r2SCAN meta-GGA gives Zn substituting for Cd (site 4 of 7) in Cd7Se2Te5 in R3m (1 in 21) a computed maximum gap around the Fermi energy of 0.665 eV and a computed energy gap between occupied and unoccupied states of 0.665 eV. When Cd7Se2Te5 (alloy, F-43m) is measured, the band gap is 1.39 eV (film, 295 K, band-edge).
HISS+SOC predicts that Ag2PbBr4 in C2/m, No. 12 has a computed maximum gap around the Fermi energy of 3.385 eV and a computed energy gap between occupied and unoccupied states of 3.385 eV.
r2SCAN meta-GGA predicts that a nickel-for-copper substitution (site 2 of 2) in CuBiO2 in P-1, No. 2 (1 out of 6) has a computed maximum gap around the Fermi energy of 0.623 eV and a computed energy gap between occupied and unoccupied states of 0.623 eV.
HSE06 hybrid DFT predicts that a neutral Al-on-As antisite (next to 3 Al and 1 Ga) in Ga3Al2P2As3 in Cm (30-atom cell) (remark: doubtful: the moment doesn't fit the electron count, so bands are partly filled on this k-mesh) has a computed maximum gap around the Fermi energy of 0.697 eV, a computed energy gap between occupied and unoccupied states of 0.000 eV, a net spin magnetisation per cell of 1.5 μ_B and a maximum spin magnetic moment on a single atom of 0.219 μ_B.